First-principles data

magnesium manganese oxide (MgMnO2) (P21/m, No. 11) (+2.25% shear strain between [100] and [010]) was studied in mBJ, where its calculated minimum direct energy gap equals 3.178 eV. Ni4SnSiO8 (F-43m, No. 216) (spins up-up-down-down) was studied in r2SCANh, where its calculated minimum direct energy gap equals 2.954 eV, its maximum spin magnetic moment on a single atom equals 1.704 μ_B and its energy relative to the FM-initialized state equals 9.704 meV per Ni atom. Within hybrid DFT (HSE06), CsNaMgCdBi2 (Pmm2, No. 25) is found to have a calculated minimum direct energy gap of 0.288 eV. Within r2SCAN+D3(BJ)-ATM+SOC, CIN (R3m) is found to have a calculated minimum direct energy gap of 4.512 eV. Within DSH, indium gallium zinc oxide (InGaZnO4) (R3m, No. 160) is found to have a calculated minimum direct energy gap of 4.109 eV. In the lab, InGaZnO4 (R-3m) shows a band gap of 3.5 eV (single crystal). Ge4Si5C3 (Pm, No. 6) (at 12 GPa) was studied in M05, where its calculated minimum direct energy gap equals 0.553 eV. sodium tantalum fluoride (Na3TaF8) (C2/c, No. 15) (+2% biaxial strain in the (100) plane) was studied in evGW0@r2SCAN, where its calculated minimum direct energy gap equals 10.07 eV. Cd3Se2Te (P31m, No. 157) was studied in GLLB-SC, where its calculated minimum direct energy gap equals 1.111 eV. GaAl5P5As (P3m1, No. 156) (-3.6% biaxial strain in the (0001) plane, other dimensions held) was studied in sX-LDA, where its calculated minimum direct energy gap equals 2.445 eV. K2NaGeOF5 (I4mm, No. 107) was studied in hybrid DFT (HSE06), where its calculated minimum direct energy gap equals 5.347 eV and its m_h* (harmonic average over directions) equals 2.806 m₀. Within hybrid DFT (HSE06), beta-Ga2Se3 (Cc) (-1% uniaxial strain along [001]) is found to have a calculated minimum direct energy gap of 2.123 eV. In experiments on unstrained Ga2Se3 (Cc), the band gap is 2.28 eV (optical absorption edge). zirconium tin platinum selenide (ZrSn2PtSe8) (P2/m, No. 10) (at 2 GPa) was studied in HSE12, where its calculated minimum direct energy gap equals 1.132 eV. ZrSn2S2Se4 (Cm, No. 8) was studied in HSE06+D3, where its calculated minimum direct energy gap equals 1.552 eV. Bi4P2Se3 (P-3m1, No. 164) was studied in DFT (LDA), where its calculated minimum direct energy gap equals 0.292 eV. Ga4AlInN6 (Cmmm) (-1.6% uniaxial strain along [001]) was studied in evGW0@r2SCAN, where its calculated minimum direct energy gap equals 2.353 eV. Within DD-r2SCANH, indium scandium oxide (In3ScO6) (R-3, No. 148) is found to have a calculated minimum direct energy gap of 4.381 eV. Within GW (G0W0@r2SCAN), In7GaSe4S4 (P3m1) is found to have a calculated minimum direct energy gap of 1.566 eV. In4SiO8 (C2/m) was studied in WC, where its calculated minimum direct energy gap equals 1.195 eV. Within AM05, sodium lithium mercury telluride (NaLiHgTe2) (I-4m2, No. 119) is found to have a calculated minimum direct energy gap of 0.514 eV. Within DSH, C4H5N3O5 (P-1, No. 2) (-2.4% biaxial strain in the (001) plane) is found to have a calculated minimum direct energy gap of 5.365 eV. calcium zirconium oxide (Ca4Zr3O10) (I4/mmm, No. 139) (at 4 GPa) was studied in hybrid DFT (HSE06), where its calculated minimum direct energy gap equals 5.177 eV. Ge3SeTe2 (P3m1, No. 156) was studied in LDA (VWN), where its calculated minimum direct energy gap equals 0.629 eV. Within revM06, ReSTe (F-43m, No. 216) (+2% biaxial strain in the (111) plane) (remark: doubtful: the step to a band edge, which was taken from another method's bands, may not hold here) is found to have a calculated minimum direct energy gap of 2.120 eV. wurtzite ZnTe (P63mc) (-0.8% biaxial strain in the (10-10) plane) was studied in DFT (r2SCAN), where its calculated minimum direct energy gap equals 1.877 eV. Measurements on ZnTe (P63mc) find a band gap of 2.3 eV (nanostructure, micro-photoluminescence of single nanowires at room temperature).